Computed values

We ran DFT-PBE on NiFe (R3̄m) and found that its cell parameter a is 2.512 Å, its lattice parameter c is 12.40 Å, its crystal density is 8.416 g/cm³, its mean nearest-neighbor separation is 2.512 Å and its closest interatomic contact involving nickel is 2.512 Å. In experiments on NiFe (tetrataenite, P4/mmm), the density is 8.275 g/cm³ (calculated from cell). We ran PBE+U on CrMnSbO6 (P42nm) and found that its cell parameter a is 4.598 Å and its lattice parameter c is 9.153 Å. When In6PAs4Sb (P3m1) (-1.2% uniaxial strain along [0001]) is calculated with DFT-PBE, the cell parameter a is 4.410 Å, the lattice parameter c is 21.33 Å, the crystal density is 5.276 g/cm³, the mean nearest-neighbor separation is 2.657 Å, the shortest As nearest-neighbour distance is 2.648 Å and the maximum first-shell As–neighbour separation r_max is 2.686 Å. When CoNiGe₂ (Pmc2₁) (-0.5% uniaxial strain along [010]) is calculated with DFT (LDA), the cell parameter a is 3.348 Å, the lattice constant b is 5.765 Å, the lattice parameter c is 5.192 Å, the crystal density is 8.711 g/cm³, the mean nearest-neighbor separation is 2.289 Å and the shortest Co nearest-neighbour distance is 2.284 Å. When rock salt ytterbium(II) selenide is calculated with DFT-PBE (remark: doubtful), the cell parameter a is 5.905 Å and the mean nearest-neighbor separation is 2.952 Å. Measurements on YbSe (Fm-3m) find a = 5.933 Å (B1). We ran DFT-PBEsol on PbSi5N8 (R-3m) (+3% biaxial strain in the (0001) plane) and found that its cell parameter a is 5.821 Å, its lattice parameter c is 14.11 Å, its crystal density is 5.531 g/cm³, its mean nearest-neighbor separation is 1.886 Å, its shortest Pb nearest-neighbour distance is 2.160 Å and its maximum first-shell Pb–neighbour separation r_max is 2.160 Å. When Mg₂TlAlI₈ (Cmmm) is calculated with DFT-PBEsol, the cell parameter a is 9.688 Å, the lattice constant b is 10.09 Å, the lattice parameter c is 9.001 Å, the crystal density is 4.887 g/cm³ and the mean nearest-neighbor separation is 2.864 Å. When Ga₅PAs₄ (R3m) is calculated with DFT-r2SCAN, the cell parameter a is 3.976 Å, the lattice parameter c is 48.69 Å, the crystal density is 5.075 g/cm³, the mean nearest-neighbor separation is 2.423 Å, the shortest Ga nearest-neighbour distance is 2.364 Å and the maximum first-shell Ga–neighbour separation r_max is 2.455 Å. When manganese(II) orthovanadate (Cmce) is calculated with PBE+U, the cell parameter a is 6.331 Å, the lattice constant b is 11.90 Å and the lattice parameter c is 8.625 Å. As measured, Mn3V2O8 (Cmce) has a = 6.26, b = 11.725, c = 8.494 Å (diffraction, on the paper's own axes). We ran DFT-PBEsol on palladosilicide (dipalladium silicide) (at 2.5 GPa) and found that its cell parameter a is 6.461 Å, its lattice parameter c is 3.410 Å, its crystal density is 9.733 g/cm³, its mean nearest-neighbor separation is 2.452 Å, its shortest Si nearest-neighbour distance is 2.404 Å and its maximum first-shell Si–neighbour separation r_max is 2.619 Å. Experiment gives Pd2Si (C22, P-62m) at ambient pressure a = 6.48, c = 3.42 Å. Experiment gives Pd2Si (Fe2P type, P-62m) at ambient pressure a density of 9.589 g/cm³ (X-ray density). We ran DFT-PBEsol on CdMnTe₂ (P3m1) (at 1.5 GPa) and found that its cell parameter a is 4.455 Å, its lattice parameter c is 7.219 Å, its crystal density is 5.654 g/cm³, its mean nearest-neighbor separation is 2.692 Å and its average distance from the Mn site to its 4 nearest neighbors is 2.678 Å. When Co₃Ni₂Cu₃Al₈ (Pmm2) (at 20 GPa) is calculated with DFT-PBEsol, the cell parameter a is 2.780 Å, the lattice constant b is 5.581 Å, the lattice parameter c is 11.17 Å, the crystal density is 6.711 g/cm³, the mean nearest-neighbor separation is 2.393 Å and the shortest Ni nearest-neighbour distance is 2.382 Å. We ran PBE+D3(BJ) on W₄Se₅Te₃ (P3m1) (-1% uniaxial strain along [1-100]) and found that its cell parameter a is 3.330 Å, its lattice parameter c is 26.32 Å, its crystal density is 9.885 g/cm³, its mean nearest-neighbor separation is 2.591 Å, its shortest Te nearest-neighbour distance is 2.694 Å and its maximum first-shell Te–neighbour separation r_max is 2.708 Å. We ran DFT-PBEsol on Mg4SnGeSi2O12 (P1) (+2% biaxial strain in the (100) plane) and found that its cell parameter a is 5.429 Å, its lattice constant b is 6.993 Å, its lattice parameter c is 7.090 Å, its crystal density is 3.651 g/cm³, its mean nearest-neighbor separation is 1.781 Å and its shortest Si nearest-neighbour distance is 1.630 Å. When Ni₄SiGe₃ (P2₁/m) (+1.6% biaxial strain in the (010) plane) is calculated with DFT (LDA), the cell parameter a is 5.330 Å, the lattice constant b is 3.289 Å, the lattice parameter c is 11.48 Å, the crystal density is 7.935 g/cm³, the mean nearest-neighbor separation is 2.296 Å and the shortest Ni nearest-neighbour distance is 2.263 Å. We ran DFT-PBE on Mn₃Cu₃Sn₂ (P6̄m2) and found that its cell parameter a is 5.500 Å, its lattice parameter c is 4.481 Å, its crystal density is 8.386 g/cm³ and its mean nearest-neighbor separation is 2.638 Å. We ran DFT-PBEsol on Li4MgZnSiGeO8 (Pm) and found that its cell parameter a is 4.968 Å, its lattice constant b is 6.182 Å, its lattice parameter c is 5.441 Å, its crystal density is 3.439 g/cm³, its mean nearest-neighbor separation is 1.796 Å and its β (conventional cell) is 90.11 degrees. When ZrIr₄Ga (F4̄3m) is calculated with DFT (LDA), the cell parameter a is 7.249 Å, the crystal density is 16.22 g/cm³ and the mean nearest-neighbor separation is 2.703 Å. We ran DFT-r2SCAN on BaSi6N8 (Imm2) (-0.5% biaxial strain in the (100) plane) and found that its cell parameter a is 7.959 Å, its lattice constant b is 9.306 Å, its lattice parameter c is 4.816 Å, its crystal density is 3.891 g/cm³, its mean nearest-neighbor separation is 1.780 Å and its shortest Si nearest-neighbour distance is 1.664 Å. As measured, BaSi6N8 (Imm2) has a = 7.932, b = 9.344, c = 4.836 Å (powder X-ray diffraction, on the paper's own axes). When HfTi₂Si₃ (Cmmm) is calculated with DFT-PBEsol, the cell parameter a is 3.693 Å, the lattice constant b is 4.315 Å, the lattice parameter c is 11.38 Å, the crystal density is 6.569 g/cm³, the mean nearest-neighbor separation is 2.623 Å and the shortest Ti nearest-neighbour distance is 2.598 Å. We ran DFT-PBE on Ni2In-type FeNiGe (+2.4% biaxial strain in the (11-20) plane) and found that its cell parameter a is 4.127 Å, its lattice parameter c is 5.226 Å, its crystal density is 8.282 g/cm³, its mean nearest-neighbor separation is 2.433 Å, its shortest Ni nearest-neighbour distance is 2.344 Å and its maximum first-shell Ni–neighbour separation r_max is 2.740 Å. In experiments on unstrained FeNiGe (P63/mmc), a = 4.02, c = 5.08 Å (powder XRD). When Nb5Ti3N8 (P2/m) is calculated with DFT-PBEsol, the cell parameter a is 5.299 Å, the lattice constant b is 3.047 Å, the lattice parameter c is 10.13 Å, the crystal density is 7.434 g/cm³, the mean nearest-neighbor separation is 2.129 Å and the β (conventional cell) is 100.4 degrees. When LaGdCuO4 (Cmcm) is calculated with DFT-PBEsol, the cell parameter a is 5.535 Å, the lattice constant b is 12.18 Å, the lattice parameter c is 5.523 Å, the crystal density is 7.560 g/cm³ and the mean nearest-neighbor separation is 2.139 Å. We ran DFT-PBE on alpha-ferric fluoride (remark: doubtful) and found that its cell parameter a is 5.419 Å. When it is measured, a = 5.196, c = 13.33 Å (VF3 type). When In₂GaAlO₆ (Cm) is calculated with DFT-r2SCAN, the cell parameter a is 12.14 Å, the lattice constant b is 3.123 Å, the lattice parameter c is 6.407 Å, the crystal density is 6.017 g/cm³, the mean nearest-neighbor separation is 1.936 Å and the β (conventional cell) is 106.3 degrees. When BaCu₂PBr (I4mm) (+2% biaxial strain in the (001) plane) is calculated with DFT-PBE, the cell parameter a is 4.229 Å, the lattice parameter c is 14.35 Å, the crystal density is 4.856 g/cm³, the mean nearest-neighbor separation is 2.725 Å, the shortest P nearest-neighbour distance is 2.243 Å and the maximum first-shell P–neighbour separation r_max is 2.243 Å. We ran DFT-PBEsol on Hf₂ZrNbO₈ (P4̄m2) (-1% biaxial strain in the (110) plane) and found that its cell parameter a is 3.547 Å, its lattice parameter c is 10.09 Å, its crystal density is 8.753 g/cm³, its mean nearest-neighbor separation is 2.058 Å, its shortest O nearest-neighbour distance is 2.040 Å and its maximum first-shell O–neighbour separation r_max is 2.575 Å. When Y₂Ti₂O₃S₃ (P4̄m2) is calculated with DFT-PBEsol, the cell parameter a is 3.669 Å, the lattice parameter c is 12.30 Å, the crystal density is 4.189 g/cm³, the mean nearest-neighbor separation is 2.204 Å, the shortest Ti nearest-neighbour distance is 1.898 Å and the maximum first-shell Ti–neighbour separation r_max is 2.345 Å. When monoclinic cobalt diantimonide (P2₁/c) (+2% biaxial strain in the (001) plane) is calculated with DFT-PBEsol, the cell parameter a is 6.567 Å, the lattice constant b is 6.448 Å, the lattice parameter c is 6.467 Å, the crystal density is 8.335 g/cm³, the mean nearest-neighbor separation is 2.516 Å and the shortest Co nearest-neighbour distance is 2.490 Å. When CoSb2 (P21/c) is measured, a = 6.508, b = 6.388, c = 6.543 Å (powder, on the paper's own axes). When unstrained CoSb2 (P21/c) is measured, the density is 8.34 g/cm³ (300 K). We ran DFT-PBEsol on magnetite (triiron tetraoxide) (Fd3̄m) and found that its cell parameter a is 8.267 Å, its crystal density is 5.445 g/cm³ and its mean nearest-neighbor separation is 1.905 Å. In experiments on Fe3O4 (Fd-3m), a = 8.39 Å (spinel, 298 K) and the density is 5.18 g/cm³ (298 K). When Mg₂CaHgO₄ (R3m) (at 20 GPa) is calculated with PBE+D3(BJ), the cell parameter a is 3.060 Å, the lattice parameter c is 30.86 Å, the crystal density is 7.032 g/cm³, the mean nearest-neighbor separation is 2.143 Å, the shortest O nearest-neighbour distance is 2.047 Å and the maximum first-shell O–neighbour separation r_max is 2.352 Å. When InGaSSe (P3m1) is calculated with PBE+D3(BJ), the cell parameter a is 3.817 Å, the lattice parameter c is 15.95 Å, the crystal density is 4.878 g/cm³ and the mean nearest-neighbor separation is 2.505 Å.